Simulation summary

MgCdGeSiO₆ (R3, #146) | DFT (PBEsol) | calculated minimum vertical band gap: 3.262 eV
hexagonal perovskite caesium magnesium chloride, (0001) biaxial strain, ε = +0.5% | DFT (PBEsol) | calculated minimum vertical band gap: 4.923 eV; vs observed: unstrained CsMgCl3 (P63/mmc): band gap = 8.5 eV